Calculations on SnGeSe2 (space group P4/mmm) with rev-vdW-DF2 yield a volume per atom of 24.9 Å^3/atom. Calculations on InGaAl₂P₃N (space group Pm) with GGA-PBE yield a volume per atom of 19.4 Å^3/atom. With CHGNet 0.3.0+D3(BJ) (machine-learned potential), we obtain for hexagonal lanthanum(III) oxide (space group P3̄m1) a volume per atom of 16.3 Å^3/atom. Measurements on La2O3 (Ia-3) find a volume of 18.62 Å³/atom (diffraction). Calculations on LiH (space group Fm-3m) with GGA-PBE yield a volume per atom of 8.1 Å^3/atom. In the lab, LiH (Fm-3m) shows a volume of 8.16 Å³/atom (diffraction). Calculations on Pb₃Sn₂SeSTe₃ (space group C2) with GGA-PBEsol yield a volume per atom of 30.0 Å^3/atom. Calculations on Ir₂PtPd₂Ni₃Si₄ (space group Pm) with GGA-PBE yield a volume per atom of 13.3 Å^3/atom. Calculations on Hf2MoWO10 (space group Cm) with RPBE yield a volume per atom of 14.3 Å^3/atom. With SevenNet-0 (machine-learned potential), we obtain for Ca₂LiAl₃ (space group C2/m) a volume per atom of 22.0 Å^3/atom. Calculations on fcc ruthenium metal with GGA-PBEsol yield a volume per atom of 13.4 Å^3/atom. Measurements on Ru (P63/mmc) find a volume of 13.57 Å³/atom (diffraction). With DFT-LDA, we obtain for ordered Sn₀.₅Ge₀.₅S₂ (space group P2/m) a volume per atom of 20.2 Å^3/atom. With PET-OMat-S (machine-learned potential), we obtain for ordered Sn₀.₃₇₅Si₀.₆₂₅ (space group P4̄3m) a volume per atom of 25.8 Å^3/atom. With GGA-PBEsol, we obtain for Al5P4As (space group Imm2) a volume per atom of 21.0 Å^3/atom. Calculations on zinc telluride (ZnTe) with GGA-PBEsol yield a volume per atom of 27.9 Å^3/atom. As measured, ZnTe (F-43m) has a volume of 28.08 Å³/atom (diffraction). Calculations on orthorhombic tridymite (silicon dioxide) (space group C222₁) with non-SCC DFTB (tight binding) yield a volume per atom of 13.9 Å^3/atom. Measurements on it find a volume of 15.08 Å³/atom (diffraction). With PBE+D3(BJ), we obtain for WSeTe (space group P-3m1) a volume per atom of 21.9 Å^3/atom. With PBE+D3(BJ), we obtain for ordered AlTe₀.₅Se₀.₅ (space group R3m) a volume per atom of 27.4 Å^3/atom. Calculations on titanium monosilicide (TiSi) (space group Cmmm) with GGA-PBEsol yield a volume per atom of 14.2 Å^3/atom. With PET-OMat-S (machine-learned potential), we obtain for Ru2Rh (space group Cmcm) a volume per atom of 13.8 Å^3/atom. With PBE+D3(BJ), we obtain for SnGeBi4Te8 (space group Cm) a volume per atom of 32.3 Å^3/atom. With GGA-PBE, we obtain for Ru3Ni (space group Cmc21) a volume per atom of 13.1 Å^3/atom. With GGA-PBE, we obtain for luzonite-type In₀.₂₅Ga₀.₇₅P a volume per atom of 22.5 Å^3/atom. Calculations on Ru₄GeB (space group P4mm) with PET-OMat-S (machine-learned potential) yield a volume per atom of 13.3 Å^3/atom. Calculations on InGa₂Sb₂Bi (space group P3m1) with GGA-PBEsol yield a volume per atom of 31.6 Å^3/atom. With DFT-LDA, we obtain for face-centered cubic potassium metal a volume per atom of 57.0 Å^3/atom. In experiments on K (Im-3m), the volume is 75.62 Å³/atom (diffraction). With GGA-PBEsol, we obtain for Ga₄P₃N (space group P4̄3m) a volume per atom of 17.6 Å^3/atom. Calculations on spinel NiIn₂O₄ with PET-OMat-S (machine-learned potential) yield a volume per atom of 13.2 Å^3/atom. Calculations on CsRbTeBr₆ (space group F4̄3m) with PET-OMAD-S (machine-learned potential) yield a volume per atom of 34.9 Å^3/atom. With PET-OMAD-S (machine-learned potential), we obtain for ordered Cu₂CdSnTe₃.₅S₀.₅ (space group Cm) a volume per atom of 28.3 Å^3/atom. Calculations on ordered GeS₀.₂Se₀.₄Te₀.₄ (space group R3m) with SevenNet-0 (machine-learned potential) yield a volume per atom of 25.8 Å^3/atom. Calculations on ordered NiGe₀.₅Si₀.₅ (space group P2₁/m) with GGA-PBEsol yield a volume per atom of 12.5 Å^3/atom. With GGA-PBEsol, we obtain for VFePd3Ni3 (space group P-4m2) a volume per atom of 12.5 Å^3/atom. Calculations on ordered Na₃OBr₀.₅I₀.₅ (space group P4/mmm) with GGA-PBE yield a volume per atom of 20.4 Å^3/atom.